DFT results

HSE06@PBE gives ordered Mg₀.₅Zn₀.₅Se (space group R3̄m) (external pressure of 1 GPa) a calculated band gap Eg of 1.11 eV. DFT (PBE) gives Al₂InScO₆ (space group R3) an average volume per atom of 10.3 Å3/atom. SCAN predicts that CrVW₂N₄ (space group Pmm2) (+2% uniaxial deformation along [100]) has a calculated band gap Eg of 0.00 eV. r2SCAN+D3(BJ) gives WLiO₃ (space group R3̄c) a density of states within about 0.2 eV of the Fermi energy of 0.272 states/eV per atom, a Hill shear modulus of 101.0 GPa, an E_Hill of 252.0 GPa, an elastic stiffness c11 of 298.6 GPa, an elastic stiffness c12 of 61.08 GPa and an elastic stiffness c13 of 126.1 GPa. DFT (PBE) predicts that B2 AuTi (space group Pm3̄m) has an average volume per atom of 17.3 Å3/atom. Measurements on it find a volume of 17.23 Å³/atom (diffraction). DFT (PBE) gives NbTaO₅ (space group Pm) (-1.5% uniaxial deformation along [001]) a largest O–ligand distance in the first coordination shell of 2.170 Å and an avg. transverse strain εT of 0.562 %. DFT (PBE) gives FeBi₂RuO₆ (space group R3) a density of states within about 0.2 eV of the Fermi energy of 0.614 states/eV per atom, a spin polarisation near the Fermi level of 36.54 % and a highest spin moment of any atom of 3.437 μB. PET-OMat-S (machine-learned potential) predicts that AlGaInAs₃ (space group P3m1) has a Hill shear modulus of 32.60 GPa, an E_Hill of 82.02 GPa, an elastic stiffness c11 of 103.9 GPa, an elastic stiffness c12 of 34.65 GPa, an elastic stiffness c13 of 28.30 GPa and an elastic stiffness c33 of 118.2 GPa.